DFT results

A sheet of Mo3SnTe8 was studied in r2SCAN+rVV10 (remark: doubtful), where its electron work function equals 4.74 eV. ordered Bi2Se1.5Te1.5 (Pm, no. 6) (+1% (001) biaxial strain) was studied in PBE+D3(BJ) (remark: doubtful: the k-points may have missed a band edge, or a crossing of bands), where its electron effective mass m* equals 0.15 m0. ordered Ga0.5Al0.5P0.25As0.75 (P-4m2, no. 115) (biaxially strained by +1% in the (001) plane, cell otherwise fixed) was studied in HSE06@PBE, where its calculated Eg (direct) equals 1.867 eV. MgO (Fm-3m) was studied in TPSS, where its calculated energy gap equals 4.59 eV. As measured, it has a band gap of 7.7 eV (direct, optical). Li9 N1 P2 (R-3m, no. 166) was studied in PBEsol, where its directionally averaged hole effective mass (harmonic mean) equals 0.930 m0. ordered SnS1.75Te0.25 (R3m, no. 160) (biaxially strained by +2% in the (0001) plane, cell otherwise fixed) was studied in PBEsol, where its average nearest-neighbour interatomic distance equals 2.610 Å, its minimum distance from Sn to its nearest neighbors equals 2.580 Å and its longest Sn–X distance (X = first-shell neighbor) equals 2.891 Å. GaS (P63/mmc) (started as NiAs type) was studied in r2SCAN+D3(BJ), where its average volume per atom equals 17.6 Å^3/atom. Ga2 N1 P1 (P3m1, no. 156) (+1.5% strain along the [11-20] axis, no transverse cell relaxation) was studied in PET-OMat-S (machine-learned potential), where its strain-induced change in total energy equals 1.925 meV atom⁻¹ and its uniaxial stress (+ tensile, − compressive) equals 2.496 GPa. Within PBE, Ba2 Ca1 O6 Te1 (Fm-3m, no. 225) (at 12 GPa) is found to have a frequency of the lowest Γ-point optical mode (negative values denote imaginary frequencies) of -49.97 cm-1 and a direction-averaged optical dielectric constant of 4.013. Within PBE, Ga2 La1 (P6/mmm, no. 191) is found to have a formation enthalpy of -0.70 eV/atom. In experiments on it, the formation enthalpy is -207 kJ/mol (298.15 K, liquid gallium solution calorimetry). Cd2 Hg1 S3 (I-4m2, no. 119) was studied in Stillinger-Weber (force field), where its average volume per atom equals 24.9 Å^3/atom. Within r2SCAN, Al3 Mo1 Ni1 Pt1 (Amm2, no. 38) is found to have a unit-cell edge length a of 3.480 Å, a unit cell dimension b of 3.910 Å, a c of 12.18 Å, a ρ of 8.632 g/cm3, an average nearest-neighbour interatomic distance of 2.601 Å and a minimum distance from Mo to its nearest neighbors of 2.617 Å. N1 Nb1 (I41md, no. 109) was studied in LDA, where its ρ equals 8.462 g/cm3, its average nearest-neighbour interatomic distance equals 2.194 Å, its unit-cell edge length a equals 2.870 Å, its c equals 10.19 Å and its average nearest-neighbor distance at the 6-coordinate N site equals 2.208 Å. Experimentally, N1 Nb1 (fcc, Fm-3m) has a density of 8.41 g/cm³ (from lattice parameter). La2 Mg1 Pb1 (P63/mmc, no. 194) was studied in PBEsol, where its formation enthalpy equals -0.23 eV/atom. elpasolite Cs2LiYCl6 (Fm-3m) (+0.5% biaxial strain in the (110) plane) was studied in HSE06@PBE, where its calculated Eg (direct) equals 6.548 eV. As measured, unstrained Cs2LiYCl6 (Fm-3m) has a band gap of 7.5 eV (estimate from optical spectroscopy). Within revPBE, Al4 Co2 Pt1 Ru1 (Cmmm, no. 65) is found to have a DOS within ~0.2 eV of EF of 0.363 states/eV per atom. Within PBEsol, O9 Pb3 Ti2 Zr1 (P4/mmm, no. 123) is found to have a directionally averaged hole effective mass (harmonic mean) of 0.419 m0. Within r2SCAN, K2 O7 Zn6 (P42/mnm, no. 136) (-2.4% (001) biaxial strain) is found to have an average volume per atom of 12.7 Å^3/atom. As measured, unstrained K2 O7 Zn6 (P42nm) has a volume of 13.20 Å³/atom (diffraction). Nb2 S5 (I4/mmm, no. 139) was studied in PET-OMAD-S (machine-learned potential), where its frequency of the lowest Γ-point optical mode (negative values denote imaginary frequencies) equals -61.45 cm-1. Within PBE, N1 Nb1 Ta1 (P4/nmm, no. 129) is found to have an average volume per atom of 13.2 Å^3/atom. W2MoSi6 (C222) (+3% biaxial strain in the (001) plane) was studied in PET-OMAD-S (machine-learned potential), where its average volume per atom equals 13.8 Å^3/atom. Within LDA, Nb2S2SeTe (P3m1) is found to have a calculated energy gap of 0.00 eV. Within PBEsol, SiGe (R-3m) (-2% uniaxial strain along [11-20]) is found to have a frequency of the lowest Γ-point optical mode (negative values denote imaginary frequencies) of 71.20 cm-1. ordered Hg3P0.5As1.5 (R-3m, no. 166) was studied in LDA, where its average volume per atom equals 24.7 Å^3/atom.